{"compound": "NiPd5Si3", "space_group": "I-4m2", "system": "-0.5% uniaxial strain along [100]", "method": "HSEsol", "calculated Eg [eV]": 0.0}
{"compound": "Ir₆CrV", "space_group": "P4/mmm, tetragonal", "method": "revTPSS", "calculated Eg [eV]": 0.0}
{"compound": "Nb2SSeTe2", "space_group": "P3m1", "system": "P3m1 order with 4% unlike pairs", "method": "HSE06+D3(BJ)", "calculated Eg [eV]": 0.0}
{"compound": "ZnGaInO₄", "space_group": "R3m, rhombohedral", "method": "HSE06", "calculated Eg [eV]": 3.0, "expt.": "ZnGaInO4 (R-3m): band gap 3.27 eV (powder, optical gap)"}
{"compound": "InGeP", "space_group": "P6₃mc, hexagonal", "system": "(11-20) biaxial strain, ε = -4.5%", "method": "r2SCAN", "calculated Eg [eV]": 0.0}
{"compound": "Cd₃Be₂SSe₄", "space_group": "I-4m2, tetragonal", "system": "(001) biaxial strain, ε = +3%", "method": "B3PW91", "calculated Eg [eV]": 2.4}
{"compound": "In2AlP3", "space_group": "Imm2", "system": "on the lattice of In2AlAs3", "method": "HSE06@PBE", "calculated Eg [eV]": 1.4}
{"compound": "InScY₂N₄", "space_group": "Pmmm, orthorhombic", "method": "r2SCAN", "calculated Eg [eV]": 1.1}
{"compound": "AlNaS₂", "space_group": "P-3m1, trigonal", "method": "DD-r²SCANH", "calculated Eg [eV]": 4.4}
{"compound": "ReTaTe₄", "space_group": "Amm2, orthorhombic", "method": "HSEsol", "calculated Eg [eV]": 0.0}
{"compound": "Cu₃AsS₄", "space_group": "P-43m, cubic", "method": "MS-B86bl", "calculated Eg [eV]": 0.0, "expt.": "Cu3AsS4 (Pmn21): band gap 1.28 eV (powder, diffuse reflectance absorption edge)"}
{"compound": "alpha-FeSi₂", "method": "PBEsol+SOC", "calculated Eg [eV]": 0.0, "expt.": "FeSi2 (Cmce): band gap 0.87 eV (direct, optical absorption)"}
{"compound": "ZnCaO₂", "space_group": "Pmmn, orthorhombic", "method": "HSE06", "calculated Eg [eV]": 4.0}
{"compound": "Cu₄Pt₃", "space_group": "R3m, rhombohedral", "method": "LDA (VWN)", "calculated Eg [eV]": 0.0}
{"compound": "CdHfSi2O7", "space_group": "C2", "method": "GW (G0W0 from HSE06)", "calculated Eg [eV]": 6.4}
{"compound": "VBaSe₃", "space_group": "Pm-3m, cubic", "method": "r2SCAN", "calculated Eg [eV]": 0.0}